According to DFT (LDA), cinnabar-type mercury selenide [P3₁21] has a V/N of 24 Å3/atom. As measured, HgSe (F-43m) has a volume of 27.98 Å³/atom (diffraction). According to r²SCAN+rVV10, TiZr₂Pb₃O₉ [Amm2] ((100) plane strained biaxially by -1.5%) has a V/N of 14 Å3/atom. At the DFT (r2SCAN) level, RhTa₂ [I4/mcm] shows a V/N of 17 Å3/atom. According to DFT (PBE), NbTaO₅ [I4mm] has a V/N of 19 Å3/atom. At the PBE+D3(BJ) level, IGZO (InGaZnO₄) [R3m] ((0001) plane strained biaxially by +0.75%) shows a V/N of 12 Å3/atom. At the PET-OMat-S (machine-learned potential) level, rock-salt titanium nitride ([001] axis strained uniaxially by +1%) shows a V/N of 10 Å3/atom. When unstrained TiN (Fm-3m) is measured, the volume is 9.51 Å³/atom (diffraction). According to DFT (PBEsol), SnPb₂Se₃ [Cmcm] has a V/N of 28 Å3/atom. According to PET-OMAD-S+D3(BJ) (machine-learned potential), lanthanum oxide (La₂O₃) [P6/mmm] (initial structure: P321) has a V/N of 23 Å3/atom. Experimentally, La2O3 (Ia-3) has a volume of 18.62 Å³/atom (diffraction). According to PET-OMat-S (machine-learned potential), Sn₂CdZnO₆ [Cm] has a V/N of 14 Å3/atom. According to LAK, wurtzite InN [P63mc] has a V/N of 16 Å3/atom. Experiment gives it a volume of 15.39 Å³/atom (diffraction). At the DFT (LDA) level, WSSe [R3m] shows a V/N of 18 Å3/atom. At the DFT (PBE) level, Zn₂Mg₅O₇ [I4/mmm] shows a V/N of 10 Å3/atom. According to DFT (PBE), SnSi2Ge3 [I-4m2] (+3% biaxial strain in the (001) plane) has a V/N of 25 Å3/atom. According to SevenNet-l3i5 (machine-learned potential), WMoO6 [P4/mmm] (at 15 GPa) has a V/N of 13 Å3/atom. At the DFT (PBE) level, NbTi₃B₄ [Pm] ((010) plane strained biaxially by -2.4%) shows a V/N of 10 Å3/atom. At the MACE-MPA-0 (machine-learned potential) level, CsBiNb2O7 [P4/mmm] shows a V/N of 16 Å3/atom.